Simulation summary

trigonal Ti₂SiMoC₄ in P3m1, Ga_Si center (site 1 of 2), 1 out of 6 by DFT-LDA -> average DOS within approximately ±0.4 eV of the Fermi level 0.392 states/eV per atom
orthorhombic Hg₂SeTe(100) surface in Pmn2₁, 6.7 Å thick layer by HSE06 hybrid DFT -> calculated minimum vertical band gap 1.384 eV
CuBiO₃, slab model of the (001) surface, thickness t ≈ 13 Å (ordered-cell indices), As substitution at the outermost Bi sites by HSEsol+SOC -> calculated band gap 1.52 eV
SrPt5 in P6/mmm, Co substituting for Pt (6-fold site), 1 in 30 by r2SCAN meta-GGA -> average DOS within approximately ±0.4 eV of the Fermi level 0.697 states/eV per atom, spin polarization near the Fermi level -7.88 %, maximum local spin moment 2.138 Bohr magnetons
rhombohedral Al₆Ge₅ in R3̄c, Pd_Ge center (4-fold site), 1 out of 20 by SCAN (remark: doubtful: it includes the strain energy of another functional's geometry) -> ΔE_sub -0.06 eV
A15 V3Au in Pm-3n, Re substituting for V, 1 in 24 by MACE-MPA-0 (machine-learned potential) -> ΔE_sub 0.01 eV
monoclinic LaNi₆Cu₆ in C2/m, neutral Va_Ni center (10-fold site), pure-element reservoirs, 26-atom supercell by DFT (PBEsol) -> formation energy E_f 1.43 eV
tetragonal La₂Ta₂O₅Se₂(101) surface in I4/mmm, 4.0 Å thick layer by DFT (PBEsol) -> electron work function 3.01 eV
tetragonal LaCdGa₂Al₄ in P4/mmm by HSE06 hybrid DFT -> average DOS within approximately ±0.4 eV of the Fermi level 0.291 states/eV per atom
LiNbO3-type lithium metatantalate, Al_Ta center, 1 out of 8 by PBEsol+SOC -> total magnetic moment per cell 1.998 Bohr magnetons, maximum local spin moment 0.466 Bohr magnetons, maximum absolute site-resolved orbital moment m_orb 0.003 Bohr magnetons
tetragonal YSc₂N₃ in P4/nmm by DFT (PBEsol) -> calculated band gap 0.00 eV
trigonal ZrVI₆ in P3̄1m, Br_I center, 1 out of 18 by r²SCAN+D3(BJ) (remark: not the ground state) -> total magnetic moment per cell 9 Bohr magnetons, maximum local spin moment 2.646 Bohr magnetons
ScIn2S4 in Imma, Al substituting for In (4-fold site), 1 in 8 by DFT (PBEsol) -> ΔE_sub -0.95 eV
Pt₂SSe₃, neutral S_Pt center (next to 1 S and 5 Se) in a sheet, supercell size: 24 atoms by r2SCAN meta-GGA -> electron affinity χ 4.48 eV
AlB2-type hafnium diboride in P6/mmm, Al_Hf center, dopant: Al, 25% by PBEsol+SOC -> average DOS within approximately ±0.4 eV of the Fermi level 0.116 states/eV per atom
monoclinic LiAg₃Ru₂O₆ in C2/m by PBEsol+DMFT -> maximum dynamically screened moment of a d shell in the paramagnetic state 1.591 Bohr magnetons, maximum instantaneous local moment of a d shell 2.012 Bohr magnetons
monoclinic Fe₈Al₂Si(001) surface in C2/m, 5.3 Å thick layer by DFT (PBEsol) -> γ_surf 2.69 J m-2
HfTa2C2 in Immm, (010) surface, 8.6 Å film by r2SCAN meta-GGA -> electron work function 3.74 eV
Y2Cu2O5 in C2/m by SevenNet-0 (machine-learned potential) -> volume 12.5 Å³/atom [lab value: Y2Cu2O5 (Pna21): volume 13.05 Å³/atom (diffraction)]
ilmenite CdSnO3 in R-3, C substituting for O, 1 in 24 by PBEsol+D3(BJ) -> total magnetic moment per cell 1.999 Bohr magnetons, maximum local spin moment 0.665 Bohr magnetons
tetragonal VMoPd in P4/nmm by r2SCAN meta-GGA -> unit-cell parameter a 3.115 angstrom, unit cell dimension c 9.035 angstrom, calculated density 9.598 g/cm3, mean nearest-neighbor separation 2.616 angstrom, average distance between V and its 14 nearest neighbours 2.834 angstrom
trigonal Sr₅Nb₄O₁₅ in P3̄m1 by MACE-MPA-0 (machine-learned potential) -> enthalpy of formation -3.01 eV per atom
orthorhombic SnSi₃CGe₃ in Amm2, Bi_Si center (4-fold site), 1 out of 12 by DFT-LDA (remark: doubtful: it includes the strain energy of another functional's geometry) -> ΔE_sub -0.14 eV
Zn3V2O8 in Cmce, Cu substituting for V, 1 in 4 by HSE06 hybrid DFT (remark: doubtful: the cell isn't fully relaxed) -> calculated largest energy gap near the Fermi level 1.840 eV, calculated highest occupied to lowest unoccupied eigenvalue gap 1.840 eV, total magnetic moment per cell 4 Bohr magnetons, maximum local spin moment 0.963 Bohr magnetons [lab value: undoped Zn3V2O8 (Cmce): band gap 2.96 eV (powder, UV-vis absorption edge with integrating sphere)]